First-principles data

At the DFT-HSE06 level, LiGa3As2Se2 (space group P-4m2) shows a calculated electronic band gap of 1.7 eV.
According to DFT-HSE06, HfZr7O12S4 (space group No. 4) has a calculated minimum direct band gap of 2.09 eV.
At the r²SCAN+D4 level, HfBi (space group No. 129) shows a compression modulus of 39 GPa.
According to a model fitted to full electron-phonon transport (PBEsol, on bands fitted to HSE06's), CdI2-type silicon disulfide (carriers: electrons) (remark: not converged) has an optimized power factor S²σ for electron doping (directional mean, model calibrated on full matrix elements) of 34 μW/(cm K²).
According to DFT-HSE06, arsenic pentoxide (space group No. 14) has a ΔE_f of -1.1 eV/atom. In experiments on As2O5 (amorphous), the formation enthalpy is -925 kJ/mol (298.15 K).
According to DFT-r2SCAN, ScNb5C6 (space group No. 164) has a mass density of 7.05 g/cm3, a signed distance to the hull of all other phases (positive above) of 29 meV/atom, a cohesive energy of 7.51 eV/atom and a DOS at the Fermi level of 0.29 per eV per atom.
According to DFT-PBEsol, SrBeGe (space group No. 194) has a calculated electronic band gap of 0.0 eV.
According to DFT-r2SCAN, the (0 0 1) face of Li2MgNb4O8 (space group No. 10) has an ionization potential of 1.5 eV.
At the Boltzmann equation in PET-MAD, on a structure that the potential relaxed and DFT didn't level, Mg7Ge2Bi2 (space group No. 115) (temperature: 300) shows a mean LTC at 300 K (phonon Boltzmann equation, machine-learned force field) of 1.43 W/mK, a lattice thermal conductivity along the most conductive direction at 300 K from the Boltzmann transport equation with a machine-learned potential of 1.60 W/mK, a MLIP-BTE phonon thermal conductivity at 300 K, minimised over all directions of 1.09 W/mK, a κ_L,max/κ_L,min at 300 K (MLIP, BTE) of 1.46, a direction-averaged LTC in the isotopically pure limit at 300 K (MLP-based phonon BTE) of 1.44 W/mK and an average phonon broadening relative to mode frequency at 300 K from the BTE with a machine-learning force field of 2.30 %.
At the HSE06+D3 level, XeF2 (space group P63/mmc) shows a frequency of the highest optical mode at Γ calculated with the HSE06 hybrid functional, neglecting LO–TO splitting of 544 cm-1, a HSE06 IR intensity ratio I_max/ΣI of 90 %, an integrated molar absorption coefficient of the strongest IR line at the HSE06 level of 599 km/mol per formula unit, a total IR intensity per unit volume (HSE06) of 8.44 km/mol per Å³ and a HSE06 frequency of the most intense IR mode of 486 cm-1.
According to vdW-DF-cx, bismuth telluride (space group No. 194) has a calculated electronic band gap of 0.0 eV. Experimentally, Bi2Te3 (R-3m) has a band gap of 0.15 eV (0 K).
At the derived from displacements and Berry phases for the dielectric response (r²SCAN+U) level, FeTi6SbO16 (space group No. 3) shows a lowest IR-active phonon frequency of 134 cm-1.
According to DFT-r2SCAN, LaGaAs2 (space group No. 36) has a cell volume per atom of 27 Å³ per atom.
According to DFT-r2SCAN, FeCoNi2 (space group No. 63) has a largest site-resolved magnetic moment of 2.99 μB, a μ_0M_s of 1.57 T and an energy gain of the FM state over the most stable alternative spin configuration of 89 meV per magnetic atom.
At the r²SCAN+rVV10 level, the (105) surface of CsZnInAs2 (space group I-4m2) (remark: may be polar) shows a specific surface energy of 0.5 J/m2.
According to DFT-r2SCAN, antiferroelectric lead magnesium tungstate has a net spin moment of 0.0 μB/atom.
According to DFT-PBEsol, Dy2Ni2Pb (space group No. 127) (remark: 4f levels left out) has a calculated electronic band gap of 0.0 eV.
At the r²SCAN+rVV10 level, the (1 0 1) face of Sn2Sb (space group No. 141) shows a work function φ of 4.5 eV.
At the DFT-r2SCAN level, the (0 0 1) face of K6Ca4Mn10Sn3Sb7 (space group No. 99) shows a specific surface energy of 0.1 J/m2.
At the DFT-r2SCAN level, NiMn5N5 (space group P4/nmm) shows a ΔE_f of -0.5 eV/atom.
According to DFT-r2SCAN, lithium oxide (space group No. 141) (remark: without LO-TO splitting) has a highest-frequency Γ mode without LO–TO splitting of 680 cm-1. As measured, Li2O (antifluorite, Fm-3m) has a highest zone-centre phonon of 520 cm⁻¹ (powder, Raman spectroscopy).
According to r²SCAN+rVV10, titanium(IV) nitrate (space group No. 14) has a cell volume per atom of 12 Å³ per atom. Measurements on Ti(NO3)4 (P21/c) find a volume of 13.18 Å³/atom (diffraction).
At the r²SCAN, quasi-harmonic to first order level, L12 Ni3Sn shows an α_V/3 at 300 K (r2SCAN) of 12.0 ppm/K, a mean α_L (r²SCAN, 300–1000 K) of 12.7 ppm/K, an average Grüneisen parameter at 300 K (r2SCAN) of 2.10 and a r2SCAN thermal pressure coefficient at 300 K of 6.58 MPa/K.
At the DFT-r2SCAN level, Al2WO6 (space group No. 136) shows a mass density of 6.40 g/cm3, a signed distance to the hull of all other phases (positive above) of 13 meV/atom and a cohesive energy of 6.43 eV/atom.